Computed values

formula & space group & experimental value & theory & result \\
\hline
MnRu & Pnma & - & r²SCAN & largest local moment 3.45 μ_B; saturation magnetization 0.00 T; absolute spin polarisation at the Fermi level 0.0 %; energy advantage of parallel spin alignment over the best alternative arrangement -198 meV per magnetic atom \\
Mn$_{3}$CoN & Pm$\bar{3}$m & - & r²SCAN & largest local moment 3.11 μ_B; saturation magnetization 2.37 T; absolute spin polarisation at the Fermi level 36 %; energy advantage of parallel spin alignment over the best alternative arrangement 19 meV per magnetic atom \\
Gd$_{2}$NiMnO$_{6}$ & P2$_{1}$/c & saturation moment per atom 1.89 μB (monoclinic double perovskite P21/n, ceramic, 2 K, SQUID-VSM isothermal magnetisation) & GGA-PBE & largest local moment 6.78 μ_B; saturation magnetization 0.93 T; energy advantage of parallel spin alignment over the best alternative arrangement -8 meV per magnetic atom \\
LiGdO2 & R-3m & - & GGA-PBE & largest local moment 6.78 μ_B; saturation magnetization 0.00 T; energy advantage of parallel spin alignment over the best alternative arrangement -10 meV per magnetic atom \\